Computed values

HfV2O6 in C2/m, Fe substituting for V, 1 in 6
functional: HSE
calculated widest DOS gap near the Fermi level EF: 1.307 eV
calculated energy gap between occupied and unoccupied states: 1.208 eV
net spin magnetization integrated over the cell: 9 μ_B
largest on-site spin moment: 3.924 μ_B

Sn2Zn2SrBa in P-3m1, #164
functional: HSE
calculated energy gap: 0.00 eV

Sm3AlC in Pm-3m, Si substituting for Al, 1 in 8
functional: r²SCAN
near-Fermi-level density of states (DOS, window half-width ≈ 0.4 eV): 1.904 states/eV per atom
spin polarization near EF: 52.98 %
net spin magnetization integrated over the cell: 133.3 μ_B
largest on-site spin moment: 5.311 μ_B

Ru7Hf4Ge6 in Im-3m, #229, neutral Ru vacancy defect (12-fold site), 34-atom cell, from the pure elements
functional: PET-OMAD-S (machine-learned potential)
defect formation energy: 1.71 eV

(1 1 0)-oriented CoRuBaO5 surface in C2/c, #15, 10.4 Å film
functional: HSE
remark: doubtful
total magnetic moment per atom: 0.12 Bohr magnetons per atom

Cu2RhTi in I4/mmm, #139
functional: MGGAC
near-Fermi-level density of states (DOS, window half-width ≈ 0.4 eV): 0.399 states/eV per atom

CsFr3H4O4 in P1, #1
functional: r²SCAN
electron effective mass: 0.31 m₀

WC-type VN in P-6m2
functional: HSE
V/N: 8.3 Å³ per atom
measured: VN (Fm-3m): volume 8.82 Å³/atom (293 K, diffraction)